Simulation summary

1. Sr$_{2}$Ag$_{2}$In in P4/mbm: r2SCAN wavelength (dip in reflectance) 420 nm, reflectance (dip in reflectance) 44 %
2. As$_{2}$Se$_{2}$S in C2/m: r²SCAN+rVV10 electron density of states mass 0.59 m_e, effective density of conduction states at 300 K 1.1e+19 per cm³, distance to the next conduction band 0.07 eV, hole mass 0.56 m_e, hole density of states mass 1.2 m_e, effective density of valence states at 300 K 3.3e+19 per cm³
3. ordered Mg$_{0.5}$Zn$_{0.5}$Ga$_{3}$ in P4/mmm: r2SCAN states at the Fermi level per eV per atom of its element (Zn 3d) 0.011, states at the Fermi level per eV per atom of its element (Ga 4s) 0.11, states at the Fermi level per eV per atom of its element (Ga 4p) 0.24
4. Sr$_{6}$AsP$_{2}$N in P2$_{1}$/c: HSE06 calculated band gap 1.43 eV
5. BaCa$_{2}$MgSi$_{2}$O$_{8}$ in P$\bar{3}$m1: r2SCAN electron mass (in the ab plane) 0.41 m_e, electron mass (along c) 0.59 m_e
6. pyrite-type iridium ditelluride: r2SCAN bulk modulus 121 GPa; vs measured: bulk modulus 126 GPa (powder)
7. TiICl$_{2}$ in P$\bar{1}$: HSE06 calculated least direct gap 2.45 eV, calculated band gap with spin-orbit coupling 2.41 eV
8. NaCr3O8 in C2/m: r²SCAN+U electrons per atom (filled shells, Cr 3d) 3.9, band centre from the valence band top (filled shells, Cr 3d) -3.80 eV, electrons per atom (filled shells, O 2p) 4.7, band centre from the valence band top (filled shells, O 2p) -2.99 eV
9. Y$_{2}$Pt$_{5}$Cu$_{2}$Au in P4/mbm: r2SCAN electrons per atom (filled shells, Au 5d) 9.6, band centre from the Fermi level (filled shells, Au 5d) -4.38 eV
10. V$_{3}$Ag in Cmmm: r2SCAN interband ε2 (3 eV) 19, interband ε2 (5 eV) 7.1
11. Zr2Pt3Au3 in R32: r2SCAN volume 17.7 Å³/atom
12. KTl$_{2}$BS$_{3}$ in P2$_{1}$/m: r²SCAN+rVV10 electron density of states mass 0.95 m_e, effective density of conduction states at 300 K 2.3e+19 per cm³, distance to the next conduction band 0.40 eV, hole mass 0.66 m_e, hole density of states mass 1.2 m_e, effective density of valence states at 300 K 3.4e+19 per cm³
13. Sr$_{2}$MgCu$_{4}$Sn$_{3}$ in P$\bar{4}$m2: r2SCAN nearest neighbours (Cu–Sn) 2.59 Å, nearest neighbours (Mg–Cu) 2.66 Å, nearest neighbours (Sr–Cu) 3.40 Å
14. Rb$_{4}$IrF$_{10}$ in I4/m: r2SCAN sizes of spin moments (with spin-orbit coupling, Ir) 0.26 μB, net spin moment (with spin-orbit coupling) 0.99 μB per formula unit
15. La$_{6}$Al$_{2}$SiSe$_{14}$ in P3: r²SCAN+rVV10 elastic constant (C15) 2.0 GPa
16. PmSCl in P21/c: r²SCAN+rVV10 mean Bader charge (Pm) 2.03 e, mean Bader charge (S) -1.26 e, mean Bader charge (Cl) -0.76 e
17. Sr$_{2}$PtO$_{4}$ in Pbam: r2SCAN bulk over shear modulus 2.24, longitudinal sound speed 4.97 km/s, transverse sound speed 2.63 km/s, mean sound speed 2.94 km/s, Debye temperature 361 K, minimum lattice thermal conductivity 0.97 W/(m K)
18. RuB in P-6m2: r2SCAN (remark: metallic, and in good metals electrons carry most of the heat) electronic thermal conductivity by Wiedemann Franz at 300 K 110 W/(m K), bulk over shear modulus 1.69, longitudinal sound speed 7.94 km/s, transverse sound speed 4.57 km/s, mean sound speed 5.08 km/s, Debye temperature 700 K, minimum lattice thermal conductivity 2.0 W/(m K)
19. BaNi$_{5}$InP$_{2}$ in P4/mmm: r2SCAN shear modulus 26.4 GPa, Young's modulus 71.2 GPa, Poisson ratio 0.35, density 7.08 g/cm³, hydrostatic bulk modulus 65.3 GPa, universal anisotropy index 15
20. Cu$_{6}$Zn$_{5}$ in Immm: r2SCAN nearest neighbours (Cu–Zn) 2.44 Å
21. YTaB$_{4}$ in P6/mmm: r2SCAN mean interband ε2 from 800 to 2500 nm 27
22. BiCrF$_{5}$ in C2/c: r²SCAN+U sizes of spin moments (with spin-orbit coupling, Cr) 3.08 μB
23. MoNi2B4 in Immm: r2SCAN mean interband ε2 from 800 to 2500 nm 36
24. CePd2Sn2 in P21/m: r2SCAN resistivity times mean free path along worst axis 23.3 ×10⁻¹⁶ Ω m²
25. YAlGeO$_{5}$ in C2/c: r2SCAN r2SCAN gap without the coupling 4.22 eV
26. BiClF$_{8}$ in P$\bar{1}$: HSE06 calculated least direct gap 4.33 eV, calculated band gap with spin-orbit coupling 4.36 eV, calculated least direct gap with spin-orbit coupling 4.36 eV
27. Au6ZnSb in P4/mmm: r2SCAN mean Bader charge (Au) -0.21 e, mean Bader charge (Zn) 0.74 e, mean Bader charge (Sb) 0.51 e
28. Na$_{2}$RaSnS$_{4}$ in I$\bar{4}$2m: r²SCAN+rVV10 calculated least direct gap with spin-orbit coupling 2.93 eV
29. YMnIn$_{5}$ in P4/mmm: r2SCAN nearest neighbours (Mn–In) 2.79 Å, nearest neighbours (In–In) 3.02 Å, nearest neighbours (Y–In) 3.25 Å
30. MgMnSb2S4Br2 in C2/m: r²SCAN+rVV10 electron mass within layers 0.38 m_e, electron density of states mass 1.6 m_e, effective density of conduction states at 300 K 5.3e+19 per cm³, distance to the next conduction band of its spin 0.03 eV, hole mass 3.3 m_e, hole mass within layers 3.6 m_e
31. Rb$_{2}$PaSnTe$_{4}$ in P2/m: r²SCAN+rVV10 sizes of spin moments (with spin-orbit coupling, Pa) 0.89 μB, net spin moment (with spin-orbit coupling) 0.94 μB per formula unit
32. MnRuZn$_{2}$ in P4/mmm: r2SCAN magnetisation 0.97 T, spin polarisation at Fermi level 28 %